Simulation summary

## Ca4O3F2 (C2/m, no. 12), N_O (6-fold site), substituted fraction x = 1/9
GGA-PBEsol results
energy of substitution: 5.63 eV

## NaBa2O6I (Fm-3m, no. 225), (110) surface plane, 8.8-Å-thick slab
HSE results
surface energy per unit area: 0.82 J m-2

## La2NBi (P4/nmm, no. 129), (100) surface plane, 7.2-Å-thick slab
BEEF-vdW results
remark: doubtful: it includes the strain energy of another functional's geometry
surface energy per unit area: 0.87 J m-2

## Ta2NbIn2Se6 (C2, no. 5), Hf_Ta, substituted fraction x = 1/6
r2SCAN+rVV10 results
remark: doubtful: it includes the strain energy of another functional's geometry
energy of substitution: -0.85 eV

## CuHg2AlSe4 (I-4, no. 82)
HSE results
m_e*: 0.08 m_e

## Ba3Cu2O5 (Immm, no. 71)
MACE-MPA-0 (machine-learned potential) results
enthalpy of formation: -1.92 eV atom⁻¹

## Cr2MnZnF8 (C2/m, no. 12)
GGA-PBEsol results
remark: not the ground state
compression modulus: 86 GPa

## HgZn3Se2Te2 (P3m1), Bi substituting for Se (next to 4 Zn), 1 in 8
MS-B86bl results
remark: doubtful: the moment doesn't fit the electron count, so bands are partly filled on this k-mesh
total spin moment m_s of the cell: 0.519 Bohr magnetons
max. atomic spin moment m_s: 0.080 Bohr magnetons

## BeCdSn2As4 (C2, no. 5)
r²SCAN results
mean atomic volume: 25.2 Å³/atom

## magnesium difluoride (MgF2) (Pbcn, no. 60)
sX-LDA results
calculated bandgap energy: 9.56 eV
expt.: MgF2 (P42/mnm): band gap 12.0 eV

## Zr4ZnGa (P4/mcc, no. 124)
HSE results
remark: doubtful: it includes the strain energy of another functional's geometry
enthalpy of formation: -0.32 eV atom⁻¹

## NaLiTiCrSe4 (P2/m)
WC results
DOS within ~0.4 eV of E_F: 0.393 states/eV per atom
spin polarization P close to the Fermi level: 88.21 %
max. atomic spin moment m_s: 3.311 Bohr magnetons

## Hf3Zr3CN5 (Pmm2, no. 25), V_N⁰ (site 4 of 5), 24-atom supercell
HSE results
DOS within ~0.4 eV of E_F: 0.266 states/eV per atom

## copper(II) metasilicate (CuSiO3) (Pmma, no. 51)
HSE06+D3(BJ) results
remark: not the ground state; doubtful
calculated largest energy gap near the Fermi level: 3.814 eV
expt.: CuSiO3 (dehydrated dioptase, R-3): band gap 3.52 eV (powder, 300 K, UV-VIS reflectance)

## Pd3PtP2Te6 (P-3m1, no. 164)
GGA-PBEsol results
DOS within ~0.4 eV of E_F: 0.385 states/eV per atom
Pd2PTe3–Pt2PTe3 mixing energy (P-3m1 endmembers as reference): 7.214 meV per atom

## Rb2LiTiCl6 (P-3m1, no. 164)
DFT-LDA results
max. atomic spin moment m_s: 0.874 Bohr magnetons